Computed values

PET-OMat-S (machine-learned potential) predicts that ordered MnIr2In0.5Al0.5 (P4/mmm) has a single-crystal elastic constant C44 of 127.5 GPa, a Poisson's ratio νH in the Hill approximation of 0.315, an isotropic aggregate VP of 4.810 km s⁻¹, a polycrystalline shear wave velocity of 2.502 km s⁻¹ and an elastic-constant Debye temperature TD of 340.3 K.

MEAM (force field) predicts that Cr8Co (I4/mmm) has a single-crystal elastic constant C44 of 106.9 GPa, a Poisson's ratio νH in the Hill approximation of 0.266, an isotropic aggregate VP of 6.610 km s⁻¹, a polycrystalline shear wave velocity of 3.730 km s⁻¹ and an elastic-constant Debye temperature TD of 543.5 K.

MACE-MPA-0 (machine-learned potential) predicts that CrRu8 (I4/mmm) has a single-crystal elastic constant C44 of 238.4 GPa, a Poisson's ratio νH in the Hill approximation of 0.243, an isotropic aggregate VP of 6.987 km s⁻¹, a polycrystalline shear wave velocity of 4.073 km s⁻¹ and an elastic-constant Debye temperature TD of 560.1 K.

PET-MAD-S 1.6 (machine-learned potential) gives ordered Cd0.75Zn0.25S0.75Se0.25 (P4/mmm) a single-crystal elastic constant C44 of 37.95 GPa, a Poisson's ratio νH in the Hill approximation of 0.301, an isotropic aggregate VP of 4.669 km s⁻¹, a polycrystalline shear wave velocity of 2.491 km s⁻¹ and an elastic-constant Debye temperature TD of 305.1 K.

LDA predicts that MnFeHfSn2 (I-4m2) has a single-crystal elastic constant C44 of 40.43 GPa, a largest local spin magnetic moment μ_spin of 2.655 Bohr magnetons, an E_MAE (easy axis > 0) of -0.287 meV/atom, a volumetric magnetocrystalline anisotropy Kmc (positive for easy axis, negative for easy plane) of -2.631 MJ/m³ and an atomic orbital magnetic moment (most magnetic element) of 0.023 Bohr magnetons.

GFN1-xTB (tight binding) gives ST12 elemental silicon a single-crystal elastic constant C44 of 40.78 GPa, a Poisson's ratio νH in the Hill approximation of 0.243, a Vickers hardness HV from an empirical formula of 6.115 GPa, an isotropic aggregate VP of 7.194 km s⁻¹, a polycrystalline shear wave velocity of 4.190 km s⁻¹ and an elastic-constant Debye temperature TD of 508.0 K. In experiments on Si (Fd-3m), the longitudinal speed of sound is 9.05 km/s. In experiments on Si (cubic, Fd-3m), the transverse speed of sound is 5.3 km/s. In experiments on Si (diamond, Fd-3m), the Knoop hardness is 1150 kgf/mm² (300 K) and the Debye temperature is 645 K (300 K). In experiments on Si (phase not stated), the Poisson's ratio is 0.22 (isotropic average).

PET-OMat-S (machine-learned potential) predicts that BaMnAlIn2 (P4/mmm) has a single-crystal elastic constant C44 of 24.31 GPa, a Poisson's ratio νH in the Hill approximation of 0.205, an isotropic aggregate VP of 4.037 km s⁻¹, a polycrystalline shear wave velocity of 2.460 km s⁻¹ and an elastic-constant Debye temperature TD of 275.2 K.

MACE-MPA-0 (machine-learned potential) predicts that LaPtAsO (P4/nmm) has a single-crystal elastic constant C44 of 33.15 GPa, a Poisson's ratio νH in the Hill approximation of 0.345, an isotropic aggregate VP of 3.621 km s⁻¹, a polycrystalline shear wave velocity of 1.763 km s⁻¹ and an elastic-constant Debye temperature TD of 224.3 K.

SevenNet-l3i5 (machine-learned potential) gives NbAs (I41md) a single-crystal elastic constant C44 of 73.73 GPa, a Poisson's ratio νH in the Hill approximation of 0.323, an isotropic aggregate VP of 5.917 km s⁻¹, a polycrystalline shear wave velocity of 3.024 km s⁻¹ and an elastic-constant Debye temperature TD of 386.0 K. Experiment gives it a Debye temperature of 450 K (Weyl semimetal phase, single crystal, calorimetric, thermal relaxation calorimetry).

MACE-MPA-0 (machine-learned potential) gives SrZnAsH (R-3m) a single-crystal elastic constant C44 of 38.27 GPa, a Poisson's ratio νH in the Hill approximation of 0.211, an isotropic aggregate VP of 4.617 km s⁻¹, a polycrystalline shear wave velocity of 2.793 km s⁻¹ and an elastic-constant Debye temperature TD of 337.0 K.

PET-OMAD-S (machine-learned potential) gives IrPt (I41/amd) a single-crystal elastic constant C44 of 157.3 GPa, a Poisson's ratio νH in the Hill approximation of 0.288, an isotropic aggregate VP of 4.707 km s⁻¹, a polycrystalline shear wave velocity of 2.570 km s⁻¹ and an elastic-constant Debye temperature TD of 349.9 K.

MACE-MPA-0 (machine-learned potential) gives Ta4AlSn (I422) a single-crystal elastic constant C44 of 85.02 GPa, a Poisson's ratio νH in the Hill approximation of 0.366, an isotropic aggregate VP of 4.993 km s⁻¹, a polycrystalline shear wave velocity of 2.298 km s⁻¹ and an elastic-constant Debye temperature TD of 291.1 K.

PET-OMat-S (machine-learned potential) predicts that Fe7Rh3PdNi3 (P4mm) has a single-crystal elastic constant C44 of 121.0 GPa, a Poisson's ratio νH in the Hill approximation of 0.257, an isotropic aggregate VP of 5.315 km s⁻¹, a polycrystalline shear wave velocity of 3.039 km s⁻¹ and an elastic-constant Debye temperature TD of 435.5 K.

PET-OMat-S (machine-learned potential) gives BaSm2Se3 (P-3m1) a single-crystal elastic constant C44 of 46.91 GPa, a Poisson's ratio νH in the Hill approximation of 0.294, an isotropic aggregate VP of 3.811 km s⁻¹, a polycrystalline shear wave velocity of 2.059 km s⁻¹ and an elastic-constant Debye temperature TD of 223.3 K.

PET-MAD-S 1.6 (machine-learned potential) gives MgCu2WN4 (I-42m) a single-crystal elastic constant C44 of 60.82 GPa, a Poisson's ratio νH in the Hill approximation of 0.362, an isotropic aggregate VP of 5.439 km s⁻¹, a polycrystalline shear wave velocity of 2.529 km s⁻¹ and an elastic-constant Debye temperature TD of 372.4 K.

PET-OMAD-S (machine-learned potential) gives Sc3RuIr2In3 (P-62m) a single-crystal elastic constant C44 of 59.41 GPa, a Poisson's ratio νH in the Hill approximation of 0.359, an isotropic aggregate VP of 4.324 km s⁻¹, a polycrystalline shear wave velocity of 2.029 km s⁻¹ and an elastic-constant Debye temperature TD of 259.1 K.